Simulation summary

Co<sub>10</sub>NiCu (space group #156) by GGA-PBEsol → compression modulus 234 GPa
YScSe<sub>2</sub>O<sub>6</sub>F<sub>2</sub> (space group #6) by SevenNet-0 (machine-learned potential) → compression modulus 63 GPa
Co<sub>2</sub>Pd<sub>3</sub>Ni<sub>2</sub> (space group #160) by SevenNet-l3i5 (machine-learned potential) → compression modulus 191 GPa
Sb2Te3 (space group C2/m) by BEEF-vdW → compression modulus 21 GPa; vs observed: Sb2Te3 (R-3m): bulk modulus 44.8 GPa (single crystal)
Ti<sub>2</sub>NbRh<sub>3</sub> (space group #123) by PET-MAD-S 1.6 (machine-learned potential) → compression modulus 176 GPa
WHfTe<sub>4</sub> (space group #8) by rVV10 → compression modulus 40 GPa
In<sub>5</sub>N<sub>3</sub>P<sub>2</sub> (space group #160) by PET-OMat-S (machine-learned potential) → compression modulus 83 GPa
Ca3Bi3As2PS3 (space group Cm) by MACE-MPA-0 (machine-learned potential) → compression modulus 49 GPa
spinel Sc<sub>2</sub>ZnO<sub>4</sub> by GGA-PBEsol → compression modulus 162 GPa
LaPd<sub>2</sub>GaGe (space group #129) by PET-OMat-S (machine-learned potential) → compression modulus 101 GPa
AlIn<sub>2</sub>N<sub>2</sub>Sb (space group #8) by MACE-MPA-0 (machine-learned potential) (remark: doubtful: it relaxed to a cell whose proportions differ from the given one's by over 8%) → compression modulus 85 GPa
Hg<sub>4</sub>Zn<sub>3</sub>Cd<sub>3</sub>S<sub>6</sub>Te<sub>4</sub> (space group #8) by Stillinger-Weber (force field) → compression modulus 63 GPa
MgZnSe<sub>2</sub> (space group #8) by MACE-MPA-0 (machine-learned potential) → compression modulus 51 GPa
MgSc<sub>2</sub>Pt<sub>2</sub> (space group #127) by PET-OMAD-S (machine-learned potential) → compression modulus 109 GPa
BaMnFeP2 (space group I-4m2) by GGA-PBEsol → compression modulus 92 GPa
InGa<sub>5</sub>Al<sub>2</sub>N<sub>4</sub>P<sub>4</sub> (space group #1) by MACE-MPA-0 (machine-learned potential) → compression modulus 91 GPa
Co<sub>2</sub>AgCu<sub>3</sub> (space group #156) by PET-OMat-S (machine-learned potential) → compression modulus 142 GPa
Y<sub>6</sub>MgZn<sub>3</sub>Ga<sub>2</sub> (space group #8) by GGA-PBEsol → compression modulus 65 GPa
Nb3Ru4Al (space group P4/mmm) by PET-MAD-S 1.6 (machine-learned potential) → compression modulus 188 GPa
SrCaS<sub>2</sub> (space group #141) by GGA-PBEsol → compression modulus 57 GPa
Ni<sub>2</sub>SnAs (space group #59) by GGA-PBEsol → compression modulus 142 GPa
Na<sub>2</sub>RaSnSe<sub>4</sub> (space group #121) by GGA-PBEsol → compression modulus 28 GPa
Hf3ZrTi4Pd4 (space group I4mm) by PET-OMat-S (machine-learned potential) → compression modulus 131 GPa
Pd<sub>8</sub>Sn (space group #139) by SevenNet-l3i5 (machine-learned potential) → compression modulus 157 GPa
CdHgZn<sub>3</sub>Se<sub>5</sub> (space group #44) by SevenNet-l3i5 (machine-learned potential) → compression modulus 50 GPa
gallium(II) selenide (space group #8) by r²SCAN+D3(BJ) → compression modulus 31 GPa; vs observed: GaSe (P-6m2): bulk modulus 35.5 GPa (synchrotron X-ray diffraction in a diamond anvil cell)
CsK<sub>2</sub>Cr<sub>3</sub>Te<sub>6</sub> (space group #12) by GGA-PBEsol → compression modulus 37 GPa
YTi3O6 (space group R3) by r²SCAN → compression modulus 200 GPa
Y<sub>5</sub>NiAu<sub>4</sub> (space group #123) by GGA-PBEsol → compression modulus 96 GPa
Pd<sub>2</sub>Cu<sub>5</sub> (space group #12) by PET-OMat-S (machine-learned potential) → compression modulus 153 GPa
Pd2Co3NiSn8 (space group P1) by MACE-MPA-0 (machine-learned potential) → compression modulus 99 GPa
Pb2CN2Br2 (space group C2/m) by GGA-PBEsol → compression modulus 37 GPa